Computed values

1. MgLi2SnS4 (space group P-42m): HSE06 mean atomic volume 22 Å^3/atom
2. GaB₄P₅ (space group R3m), under biaxial strain of -1.5% in the (0001) plane: r2SCAN mean atomic volume 13 Å^3/atom
3. AlGaPd₂Co₂Ti₂ (space group P4̄m2): HSE06 mean atomic volume 14 Å^3/atom
4. Lu3PBi2 (space group P-3m1): PBEsol mean atomic volume 26 Å^3/atom
5. ZnCd₃MgS₃Se₂ (space group Cm), Cm-type order, 42% pairs of dissimilar atoms: SevenNet-0 (machine-learned potential) mean atomic volume 26 Å^3/atom
6. rubidium lead triiodide (space group R3̄c): HSE06 mean atomic volume 48 Å^3/atom
7. V₂ZnMg₃O₈ (space group R3̄m), -1.2% axial strain in the [0001] direction: MACE-MPA-0 (machine-learned potential) mean atomic volume 11 Å^3/atom
8. ScBr2I (space group C2/m), +1.2% biaxial strain in the (001) plane: rev-vdW-DF2 mean atomic volume 33 Å^3/atom
9. Pd₃Pt₂Fe₃ (space group P4̄m2): PBEsol mean atomic volume 14 Å^3/atom
10. β-manganese pyrovanadate, under biaxial strain of -0.8% in the (001) plane: HSE06 mean atomic volume 13 Å^3/atom [lab value: unstrained Mn2V2O7 (C2/m): volume = 12.85 Å³/atom (diffraction)]
11. NbTaCN (space group P2₁/m): r2SCAN mean atomic volume 11 Å^3/atom
12. NiCoFe₅ (space group Cm), under biaxial strain of -3% in the (100) plane: GAM mean atomic volume 12 Å^3/atom
13. HgCdGe₂P₃As (space group P1): r2SCAN mean atomic volume 23 Å^3/atom
14. BiCdIn (space group Pnma): r2SCAN mean atomic volume 28 Å^3/atom
15. SnMg₇O₈ (space group R3̄m): PBEsol mean atomic volume 10 Å^3/atom
16. AlPt₂Ti (space group Fm3̄m): r2SCAN mean atomic volume 15 Å^3/atom